Simulation summary

Ca2MgPt2Al3 [Cm]
functional: r2SCAN meta-GGA
g(EF): 0.43 per eV per atom

CuAl5Se8 [C2]
functional: r2SCAN meta-GGA
avg. Bader charge (Cu): 0.41 e
avg. Bader charge (Al): 2.21 e
avg. Bader charge (Se): -1.43 e

SrBi5 [Cmmm]
functional: r²SCAN+rVV10
calculated electronic band gap Eg with SOC included: 0.00 eV

TiPN3 [C2/c]
functional: HSE06 hybrid DFT
calculated Eg (direct): 2.10 eV
calculated electronic band gap Eg with SOC included: 1.66 eV

K2PbCrCl6 [P-1]
functional: r²SCAN+U+rVV10
magnetization M: 0.00 μB per atom

C7H5NdO7S [P-1]
functional: r²SCAN+rVV10
atomic volume: 10.7 Å3/atom
lab value: volume 10.90 Å³/atom (293 K, diffraction)

Hf8Co3Cu [C222]
functional: r2SCAN meta-GGA
N(EF) with SOC: 0.78 per eV per atom
cohesive energy including spin-orbit coupling: 5.68 eV atom⁻¹

La7Ir2Te2 [Imm2]
functional: r2SCAN meta-GGA
intraband plasma frequency: 1.28 eV
root-mean-square Fermi velocity: 1.81 ×10⁵ m/s
figure of merit ρ0λ: 60.5 ×10⁻¹⁶ Ω m²
smallest intraband plasma frequency: 0.86 eV
maximum plasma energy ħω_p: 1.66 eV
ρ × λ (best axis): 40.5 ×10⁻¹⁶ Ω m²

C16H20Br6N6O2Re [P-1]
functional: r²SCAN+rVV10
Re magnetic moment: 1.97 Bohr magnetons

Mo9O25 [Pc]
functional: r²SCAN+U
electron DOS mass mde: 4.1 mₑ
effective conduction band density of states (300 K): 2.1e+20 cm⁻³
energy separation to the next conduction band of the same spin: 0.00 eV
hole mass: 1.3 mₑ
valence-band density-of-states effective mass: 3.2 mₑ
Nv at 300 K: 1.5e+20 cm⁻³

Li2ZnAt4 [I-42m]
functional: r²SCAN+rVV10
electron band mass: 0.27 mₑ

iron orthotantalate (FeTaO4) [P2/c]
functional: r²SCAN+U
Fe spin moment magnitude (with SOC): 4.02 Bohr magnetons

RbNbH2Cl8 [P-1]
functional: r²SCAN+rVV10
n(Rb 4p) per atom summed over filled states: 6.0
mean energy of the filled rubidium 4p states measured from the valence band edge: -8.58 eV
n(Nb 4d) per atom summed over filled states: 3.4
n(H 1s) per atom summed over filled states: 0.4
mean energy of the filled hydrogen 1s states measured from the valence band edge: -4.90 eV
n(Cl 3p) per atom summed over filled states: 5.4

BaFeBP2O9 [P-1]
functional: r²SCAN+U
n(P 3p) per atom summed over filled states: 1.1
mean energy of the filled phosphorus 3p states measured from the valence band edge: -5.66 eV
n(O 2p) per atom summed over filled states: 5.1
mean energy of the filled oxygen 2p states measured from the valence band edge: -3.19 eV

VNi7Sb2As2 [I4/mmm]
functional: r2SCAN meta-GGA
n(Sb 5p) per atom summed over filled states: 3.3
normalized first moment of the occupied Sb 5p projected density of states about EF: -3.85 eV
n(As 4s) per atom summed over filled states: 1.7
normalized first moment of the occupied As 4s projected density of states about EF: -11.64 eV
n(As 4p) per atom summed over filled states: 3.7
normalized first moment of the occupied As 4p projected density of states about EF: -3.99 eV

SrIrO3 [Cmcm]
functional: r2SCAN meta-GGA
d ln M/d ln V: 0.85
bulk modulus −V(∂P/∂V): 169 GPa
lab value: SrIrO3 (Pnma): bulk modulus 187.1 GPa

Sc4Ru3Pt [R-3m]
functional: r2SCAN meta-GGA
imaginary part of the interband dielectric function at 0.5 eV: 30
imaginary part of the interband dielectric function at 0.75 eV: 11
imaginary part of the interband dielectric function at 1 eV: 16
imaginary part of the interband dielectric function at 1.25 eV: 12
imaginary part of the interband dielectric function at 1.5 eV: 15
imaginary part of the interband dielectric function at 2 eV: 12

Ag4SiTe5 [I4]
functional: r²SCAN+rVV10
imaginary part of the interband dielectric function at 0.5 eV: 72
imaginary part of the interband dielectric function at 0.75 eV: 50
imaginary part of the interband dielectric function at 1 eV: 29
imaginary part of the interband dielectric function at 1.25 eV: 18
imaginary part of the interband dielectric function at 1.5 eV: 11
imaginary part of the interband dielectric function at 2 eV: 8.3

C18H16N4O [C2/c]
functional: HSE06 hybrid DFT
calculated Eg: 3.73 eV

AlPS4 [P21/c]
functional: r²SCAN+rVV10
formation energy per atom: -0.69 eV atom⁻¹

LaNi9Ge2 [I41/amd]
functional: r2SCAN meta-GGA
n(La 5d) per atom summed over filled states: 2.4
normalized first moment of the occupied La 5d projected density of states about EF: -2.81 eV
n(La 4f) per atom summed over filled states: 0.2
normalized first moment of the occupied La 4f projected density of states about EF: -1.81 eV
n(Ni 3d) per atom summed over filled states: 8.9
normalized first moment of the occupied Ni 3d projected density of states about EF: -1.84 eV

Li5HF4 [R-3m]
functional: r²SCAN shifted to the HSE06 gap
ordinary-ray index of refraction at a wavelength of 589 nm: 1.50
refractive index for 589 nm light polarised parallel to the c-axis: 1.47

C12H18O2S [P-1]
functional: r²SCAN+rVV10
electron band mass: 6.00 mₑ

Ta4Ga2N [Pbam]
functional: r2SCAN meta-GGA
g(EF): 0.32 per eV per atom